Simulation summary

Calculations on FeMg₇O₁₆ (R3̄, rhombohedral) with r2SCAN yield a shear modulus of 89 GPa and a Young's modulus of 221 GPa. Calculations on hexagonal FeInO₃ (P6₃/mmc, hexagonal) with r2SCAN yield a calculated band gap of 1.3 eV. Calculations on ordered Zr₀.₅Ti₀.₅Te₂ (P2/m, monoclinic) with r²SCAN+D4 yield a density of 6.08 g/cm³, an energy above competing phases of 15 meV/atom and a states at Fermi level of 0.32 per eV per atom. With r²SCANh, we obtain for AgCu₇Ge₈N₈O₈ (Cm, monoclinic) an energy of formation of -0.6 eV/atom. With r²SCAN+rVV10, we obtain for Nb2Fe3Co (P63/mmc) a shear modulus of 82 GPa and a Young's modulus of 211 GPa. Calculations on the Beᵢ defect in Ge₃Ni₅ (C2/c, monoclinic) with r2SCAN (remark: with one Ni atom pushed out of its site) yield a volume that one added Be atom takes up of 6.3 Å³. With r²SCAN+rVV10, we obtain for the (331) RhRuSc₂ surface (Fm3̄m, cubic) a work function of 3.9 eV. With HSE06, we obtain for Ag₂O₁₁Ta₄ (R3̄c, rhombohedral) a volume of 12 Å³/atom. With r2SCAN, we obtain for Al₇InLa₇LuO₂₄ (P1, triclinic) a net moment of 0.0 μB/atom. With the study of a defect in DD-RSH-CAM (with r²SCAN+rVV10's lattice and size correction), we obtain for the Nᵢ defect in Ag₂CdGeSeTe₃ (Cm, monoclinic) a defect's acceptor level by DD-RSH-CAM, above the valence-band top of 0.74 eV and a defect's deepest level by DD-RSH-CAM, from the nearer band edge of 0.15 eV. Calculations on the (100) rock-salt CZr surface (Fm3̄m, cubic) (slab: large) with the study of adsorption in BEEF-vdW (on RPBE's structures) yield a spread of the adsorption energy of H over BEEF-vdW's ensemble of 0.11 eV. With r2SCAN, we obtain for Mn₃Ni₇ (C2/m, monoclinic) a density of 8.39 g/cm³, an energy above competing phases of 37 meV/atom, a cohesive energy of 4.41 eV/atom and a states at Fermi level of 0.45 per eV per atom. With r2SCAN, we obtain for Ba8ZrNb19O36 (P4/mmm) a net moment of 0.0 μB/atom. With r2SCAN, we obtain for the (001) O₈Ti₅ surface (P1, triclinic) a surface energy of 1.4 J/m2. With r2SCAN, we obtain for Hf₂NZr (Cmmm, orthorhombic) a density of 10.88 g/cm³, an energy above competing phases of 6 meV/atom, a cohesive energy of 6.88 eV/atom and a states at Fermi level of 0.40 per eV per atom. Calculations on Sr8CaCu7F32 (Immm) with r²SCAN+U yield a bulk modulus of 71 GPa. Calculations on Ca2Ag2Hg (C2/m) (face: (1 1 0)) with r²SCAN+rVV10 yield a surface energy of the lowest termination of (110) of 0.85 J/m². With r2SCAN, we obtain for AsCa₈Nb₇O₃₂ (P1, triclinic) a calculated band gap of 3.4 eV. Calculations on NbS₂Sn (P6₃/mmc, hexagonal) with r²SCAN+rVV10 yield a volume of 21 Å³/atom. Experiment gives NbS2Sn (P63/mmc) a volume of 20.78 Å³/atom (diffraction). With r2SCAN, we obtain for C₂Cr₃Mo₂ (C2/m, monoclinic) a density of 8.41 g/cm³, an energy above competing phases of 139 meV/atom, a cohesive energy of 5.23 eV/atom and a states at Fermi level of 0.60 per eV per atom. With r2SCAN, we obtain for Th₄Y (Immm, orthorhombic) a bulk modulus of 50 GPa. Calculations on C₁₆Ta₈WZr₇ (P1̄, triclinic) with r2SCAN yield a net moment of 0.0 μB/atom. With HSE06 with spin-orbit coupling, we obtain for Ag2MgGeSe4 (I-4) a calculated band gap of 1.5 eV. Calculations on KTbS2 (R-3m) with rev-vdW-DF2 yield a density of 4.25 g/cm³ and an energy above competing phases of -175 meV/atom.